## tetragonal ZrBa2Se4 [I4/mmm]
r2SCAN+rVV10 results
volume per atom: 31.2 Å^3/atom

## Au2BrCl [I41md]
r2SCAN+rVV10 results
volume per atom: 25.8 Å^3/atom

## Sr2Mn2SbAsF2 [P4mm]
r2SCAN meta-GGA results
volume per atom: 20.7 Å^3/atom

## ThNb2Si2C [P4/mmm]
DFT (PBE) results
volume per atom: 17.3 Å^3/atom

## PtSbAs [P213]
HSE06+D3 results
volume per atom: 19.3 Å^3/atom

## monoclinic Nb5Sn6Se16 [C2]
r2SCAN+rVV10 results
volume per atom: 24.2 Å^3/atom

## orthorhombic BiTeI [Pnma]
r2SCAN+rVV10 results
volume per atom: 37.1 Å^3/atom

## NaAu3Ga5 [C2]
r2SCAN meta-GGA results
volume per atom: 21.5 Å^3/atom

## tetragonal BiPb3Na [I4mm]
r2SCAN meta-GGA results
volume per atom: 30.4 Å^3/atom

## tetragonal TcMo4SiB2 [I4/mcm]
r2SCAN meta-GGA results
volume per atom: 12.4 Å^3/atom

## monoclinic SnTiO4 [Pm]
r2SCAN meta-GGA results
volume per atom: 11.4 Å^3/atom

## Suzuki phase MgLi6F8
r2SCAN meta-GGA results
volume per atom: 8.9 Å^3/atom

## SrBi2Po4 [R-3m]
r2SCAN+rVV10 results
volume per atom: 37.8 Å^3/atom

## NH4F-III
rev-vdW-DF2 results
volume per atom: 5.9 Å^3/atom
measured: NH4F (P63mc): volume 10.17 Å³/atom (diffraction)

## ThSnSe [P4/nmm]
r2SCAN meta-GGA results
volume per atom: 26.7 Å^3/atom

## hexagonal ScOCl [P-6m2]
r2SCAN+rVV10 results
volume per atom: 17.7 Å^3/atom